Q: What does PW91 give for TaNbVN3 (space group P3m1) (+3.6% biaxial strain in the (0001) plane) (remark: doubtful)?
A: The density of states within about 0.2 eV of the Fermi energy is 0.173 states/eV per atom.

Q: What does PBEsol give for K4CuCrS4 (space group I222) (+2% biaxial strain in the (001) plane)?
A: The cell volume per atom is 25.5 A^3/atom.

Task: estimate the PBE result for PdRuFe4 (space group Cmme) (+2.4% biaxial strain in the (001) plane).
Answer: magnetic moment per atom 1.94 μB/atom

Q: What does MACE-MPA-0 (machine-learned potential) give for InBP2 (space group P3m1, trigonal) (+3% uniaxial strain along [0001], other dimensions held)?
A: The strain energy is 8.481 meV per atom and the uniaxial stress (+ tensile, − compressive) is 4.669 GPa.

Q: What does LAK give for ordered Mg0.25Cd0.5Zn0.25S (space group R3m, rhombohedral)?
A: The computed electronic band gap is 2.46 eV.

As measured, Ge (Fd-3m) has a shear modulus of 54.6 GPa, a Young's modulus of 138 GPa, a C11 of 129.8 GPa (single crystal, 298 K), a C12 of 48.23 GPa (single crystal, 298 K), a C44 of 68.3 GPa (diamond, 298 K, ultrasound) and a Poisson's ratio of 0.28.
Task: estimate the GFN1-xTB (tight binding) result for diamond-cubic germanium.
Answer: G_VRH 32.77 GPa, modulus of elasticity (Hill average) 84.94 GPa, C11 103.9 GPa, C12 52.21 GPa, C44 38.42 GPa and Poisson's ratio from the Hill-averaged bulk and shear moduli 0.296

Task: estimate the PBEsol result for Si2GeN4 (space group P21/m) (+1.2% biaxial strain in the (100) plane).
Answer: maximum distance from Si to its first-shell neighbors 1.767 Å and (100) out-of-plane strain -0.922 %

Task: estimate the PBE result for Ba3Fe2O5Te (space group P4/mmm) (remark: doubtful: it includes the strain energy of another functional's geometry).
Answer: ΔE_f -1.89 eV/atom

Task: estimate the LDA (VWN) result for BiSbS3 (space group R3m, rhombohedral).
Answer: computed electronic band gap 0.46 eV

Q: What does PBE give for cubic Ba2BiTaO6 (space group Fm-3m)?
A: The hole conductivity effective mass (directional harmonic mean) is 0.368 m0.

Q: What does LDA give for Y2BiO2 (space group I4/mmm) (+1.5% biaxial strain in the (001) plane, other dimensions held)?
A: The strain energy is 6.092 meV per atom and the mean in-plane normal stress in the tension-positive convention is 3.292 GPa.

Task: estimate the LDA result for calcium phosphide (space group P-3m1, trigonal) (+1% uniaxial strain along [11-20]).
Answer: cell volume per atom 24.1 A^3/atom

Task: estimate the PBEsol result for NaSbF6 (space group Fm-3m) (remark: without LO-TO splitting).
Answer: highest-frequency Γ mode without LO–TO splitting 628 cm-1

Task: estimate the LAK result for Al3YSc2N6 (space group C2/m, monoclinic).
Answer: hole conductivity effective mass (directional harmonic mean) 0.359 m0

Experiment gives Co2MnSi (Fm-3m) an ordered moment of 3.57 μB (Heusler, for Mn).
Q: What does WC give for full-Heusler Co2MnSi?
A: The density of states within about 0.2 eV of the Fermi energy is 0.309 states/eV per atom, the average band velocity magnitude at E_F is 5.057 10⁵ m/s, the near-E_F spin polarization is 99.07 % and the largest on-site spin moment is 2.878 Bohr magnetons.

Task: estimate the r2SCAN result for TiCoF6 (space group Fm-3m, cubic) (remark: not the ground state).
Answer: largest on-site spin moment 2.661 Bohr magnetons

Q: What does PET-OMAD-S (machine-learned potential) give for Ge2Bi2Te5 (space group Cm) (+2% biaxial strain in the (010) plane)?
A: The strain energy is 5.482 meV per atom and the mean in-plane normal stress in the tension-positive convention is 1.335 GPa.

In experiments on CuSe (hexagonal CuSe, P63/mmc), the highest zone-centre phonon is 262 cm⁻¹ (powder, micro-Raman spectroscopy).
Q: What does MACE-MPA-0 (machine-learned potential) give for copper monoselenide (space group P42/mmc, tetragonal) (remark: without LO-TO splitting)?
A: The highest-frequency Γ mode without LO–TO splitting is 218 cm-1.

As measured, V2O3 (R-3c) has a volume of 9.88 Å³/atom (diffraction).
Task: estimate the PBE result for corundum-type V2O3 (space group R-3c).
Answer: cell volume per atom 9.8 A^3/atom

Q: What does PET-OMat-S (machine-learned potential) give for Hf5C2N3 (space group I4/mmm, tetragonal) (+2.4% uniaxial strain along [001])?
A: The cell volume per atom is 12.2 A^3/atom.

Q: What does PBEsol give for GaScO3 (space group R32, rhombohedral)?
A: The average electron effective mass is 0.44 m0.

Task: estimate the PBEsol result for BeTeO4 (space group I-4, tetragonal).
Answer: average electron effective mass 0.66 m0

Q: What does PBE give for ordered CoNiSn0.5Si3.5 (space group Fmm2, orthorhombic)?
A: The density of states within about 0.4 eV of the Fermi energy is 0.231 states/eV per atom.

Q: What does PBEsol give for ordered Sn0.5Ge0.5 (space group R3m, rhombohedral) (+2% biaxial strain in the (0001) plane)?
A: The cell volume per atom is 29.6 A^3/atom.